| crystal | space group | functional | remark | result | measured |
|---|---|---|---|---|---|
| Fe2GeO4 | Fd-3m | HSEsol | - | mean atomic volume 10.4 Å^3/atom | volume = 10.63 Å³/atom (diffraction) |
| uranium dioxide | Fm-3m | DFT-HSE06 | in its own antiferromagnetic order | magnetization M 0.00 μ_B/atom | - |
| PbCl2-type barium iodide | - | DFT-HSE06 | - | mean atomic volume 43.5 Å^3/atom | volume = 42.18 Å³/atom (diffraction) |
| Al4 W1 | Cm | rVV10 | - | formation energy per atom -0.13 eV/atom | - |
| terbium iron garnet | Ia-3d | LAK | - | mean atomic volume 12.2 Å^3/atom | volume = 12.02 Å³/atom (diffraction) |
| ferberite (iron tungstate) | - | revPBE+D3 | D3 may have made this false | a-axis lattice constant 4.703 Å; b-axis lattice constant 5.730 Å; cell parameter along the c axis 4.969 Å; unit cell parameter beta 89.24 ° | a = 4.725, b = 5.696, c = 4.95 Å (neutron powder diffraction, on the paper's own axes) |
| Ca4Al6WO16 | I-43m | DFT-HSE06 | - | calculated minimum direct band gap 5.54 eV | - |
| rhombohedral Bi | R-3m | HSEsol | - | mean atomic volume 34.4 Å^3/atom | volume = 35.07 Å³/atom (78 K, diffraction) |
| cobalt(II,III) oxide | Fd-3m | PBE+D3 | D3 may have made this false; in its own antiferromagnetic order | magnetization M 0.00 μ_B/atom | - |
| Co2 Mn1 Sn1 | Fm-3m | r2SCAN+D4 | - | a-axis lattice constant 5.933 Å | a = 6 Å (L21, 298 K) |
| cubic zirconia | Fm-3m | BLYP | without LO-TO splitting | highest optical phonon frequency at Γ 538 cm⁻¹ | ZrO2 (monoclinic, P21/c): highest zone-centre phonon = 757 cm⁻¹ (highest Raman-active mode, Raman spectroscopy) |
| sodium metasilicate | Cmc2_1 | MACE-MPA-0 (a learned potential that was trained on PBE), at its own relaxed structure and not DFT's | - | formation energy per atom -2.31 eV/atom | formation enthalpy = -1554.9 kJ/mol (298 K) |